Calculated properties

PuNi3-type ThFe3 / r2SCAN / volume per atom: 16 Å^3/atom [lab value: volume 16.27 Å³/atom (diffraction)]
BaFeSn (space group Pmma) / r2SCAN / volume per atom: 30 Å^3/atom
Mn22SnB6 (space group Fm-3m) / r2SCAN / ΔHf: -0.1 eV atom⁻¹
rock-salt lithium bromide / r2SCAN+rVV10 / mass density: 3.58 g/cc / energy above the lowest-energy combination of other phases: -927 meV per atom / cohesive energy Ec: 3.29 eV atom⁻¹ [lab value: density 3.468 g/cm³ (rock salt, 300 K, X-ray density), cohesive energy 622.48 kJ/mol (298.15 K, atomisation enthalpy at 298 K)]
SrGePN3 (space group P21/c, monoclinic) / r2SCAN / calculated minimum vertical gap between the valence and conduction bands: 2.46 eV
TlCa3N3 (space group P4/mmm, tetragonal) / r2SCAN / ΔHf: -0.6 eV atom⁻¹
SnGeSe3 (space group C2/m, monoclinic) / rev-vdW-DF2 / mass density: 5.09 g/cc / energy above the lowest-energy combination of other phases: 43 meV per atom
CaBe(CO3)2 (space group P-421m, tetragonal) / HSE06 / calculated minimum vertical gap between the valence and conduction bands: 7.11 eV
NiRuTaTe2 (space group Pnma, orthorhombic) / r2SCAN+rVV10 / mass density: 9.81 g/cc / energy above the lowest-energy combination of other phases: 66 meV per atom / cohesive energy Ec: 5.33 eV atom⁻¹ / density of states at the Fermi level: 0.52 per eV per atom
NbO(SeO3)F (space group C2/c, monoclinic) / r2SCAN+rVV10 / volume per atom: 14 Å^3/atom
Cu3CdMnSbO6 (space group C2) / r2SCAN+U / mass density: 5.94 g/cc / energy above the lowest-energy combination of other phases: 26 meV per atom
Ga3CrTe6 (space group P-31m, trigonal) / r2SCAN+rVV10 / calculated minimum vertical gap between the valence and conduction bands: 0.44 eV